Calculated properties

[r²SCAN linear response, Monte Carlo] FeO2Tl (Ima2, No. 46): Néel temperature by linear response = 947 K
[r²SCAN linear response, Monte Carlo] CuO3Y (R-3c, No. 167): Néel temperature by linear response = 754 K
[r²SCAN linear response, Monte Carlo] BaFe2S4 (I422): Néel temperature by linear response = 491 K
[r²SCAN linear response, Monte Carlo] BaMnCl5 (Pmmm): Néel temperature by linear response = 83 K
[r²SCAN linear response, Monte Carlo] RbRuSe2 (C2/c, No. 15): Néel temperature by linear response = 244 K
[r²SCAN linear response, Monte Carlo] GeO6Sr2Tc (P4/mmm, No. 123): Néel temperature by linear response = 584 K
[r²SCAN linear response, Monte Carlo] rhombohedral lanthanum iron oxide: Néel temperature by linear response = 690 K [experiment: LaFeO3 (orthorhombic perovskite, Pnma): Néel temperature = 740 K]
[r²SCAN linear response, Monte Carlo] F3PdTl (Pm-3m, No. 221): Néel temperature by linear response = 766 K
[r²SCAN linear response, Monte Carlo] Ni7O8 (Fm-3m, No. 225), transition: Néel: Néel temperature by linear response = 403 K
[r²SCAN linear response, Monte Carlo] CsHS2V2 (P4/mmm, No. 123), transition: Néel: Néel temperature by linear response = 779 K
[r²SCAN linear response, Monte Carlo] BaCuFeLuO5 (P4mm, No. 99): Néel temperature by linear response = 434 K
[PBE+U linear response, Monte Carlo] KMn4AsS3 (Amm2), transition: Néel: Néel temperature by linear response = 428 K
[PBE+U linear response, Monte Carlo] CoSe2Zn (I-42d, No. 122), transition: Néel: Néel temperature by linear response = 150 K
[r²SCAN linear response, Monte Carlo] Ca2CuO2Cl2 (I4/mmm): Néel temperature by linear response = 237 K [experiment: Néel temperature = 247 K (by neutron diffraction, on a single crystal)]
[r²SCAN linear response, Monte Carlo] rhombohedral bismuth iron oxide: Néel temperature by linear response = 655 K [experiment: Néel temperature = 367 °C (rhombohedral perovskite, approximate)]
[r²SCAN linear response, Monte Carlo] BiCuFe2PbS6 (Cm, No. 8): Néel temperature by linear response = 692 K
[r²SCAN linear response, Monte Carlo] CaFeO2 (P-421m, No. 113): Néel temperature by linear response = 462 K [experiment: Néel temperature = 420 K]
[r²SCAN linear response, Monte Carlo] RbFeO2 (rubidium ferrite) (I-42d, No. 122): Néel temperature by linear response = 1024 K